Computed values

Formula & Space group & Case & Theory & Remark & Result & experiment \\
\hline
MgS$_{3}$Sn & R-3 & - & r²SCAN+D3(BJ) & - & mass density 3.828 g/cm^3; mean nearest-neighbor separation 2.520 Å; a-axis length 6.429 Å; lattice constant c 17.39 Å; average distance from the Mg site to its 3 nearest neighbors 2.521 Å & - \\
Ba2CuZnAl2 & P-6m2 & - & DFT (PBEsol) & - & K$_{0}$ 38 GPa & - \\
ZnYPd2 & P4/mmm & - & DFT (r2SCAN) & - & density of electronic states g(E) within roughly 0.2 eV on either side of the Fermi level 0.397 states/eV per atom; average Fermi velocity 6.331 10⁵ m/s; Drude plasma energy ħω_p averaged over directions 5.450 eV; unscreened plasma energy in the basal plane 5.526 eV; unscreened plasma frequency along c 5.294 eV; ρ$_{0λ}$ averaged over transport directions 12.24 10⁻¹⁶ Ω m² & - \\
InN & F-43m & +0.8% biaxial strain in the (001) plane & DFT (r2SCAN) & - & mean atomic volume 15.7 A^3/atom & unstrained InN (P63mc): volume 15.39 Å³/atom (diffraction) \\
In$_{2}$PSb & R3m & - & DFT-LDA & - & lowest zone-centre optic mode frequency (negative when imaginary) 28.94 cm^-1 & - \\
O$_{6}$PdPt$_{2}$Sr & Cmmm & (100) plane strained biaxially by +3% & DFT (r2SCAN) & without LO-TO splitting & highest Γ-point phonon frequency 669 cm^-1 & - \\
CsH$_{2}$I & Pmmn & - & EV93 & - & calculated electronic band gap 4.83 eV & - \\
AgAlZr$_{2}$ & P4/mmm & uniaxial strain ∥ [110]: +0.5% & DFT (r2SCAN) & - & average Fermi velocity 3.596 10⁵ m/s; E$_{strain}$ 0.099 meV atom⁻¹; uniaxial stress σ (positive in tension) 0.498 GPa & - \\
Al$_{3}$NP$_{2}$ & P6$_{3}$mc & - & PET-OMAD-S (machine-learned potential) & - & K$_{0}$ 99 GPa & - \\
CaMg$_{2}$N$_{2}$O$_{8}$ & P-3 & - & optPBE-vdW & - & m$_{e}$* 0.55 m₀ & - \\
Cr$_{3}$MoW$_{2}$ & Amm2 & - & DFT (r2SCAN) & - & mass density 12.53 g/cm^3; mean nearest-neighbor separation 2.581 Å; a-axis length 4.258 Å; b-axis length 4.267 Å; lattice constant c 9.043 Å; mean nearest-neighbour (NN) distance of chromium for a coordination number of 14 2.779 Å & - \\
NbO$_{4}$Tl$_{3}$ & Imm2 & - & MACE-MPA-0 (machine-learned potential) & without LO-TO splitting & highest Γ-point phonon frequency 750 cm^-1 & - \\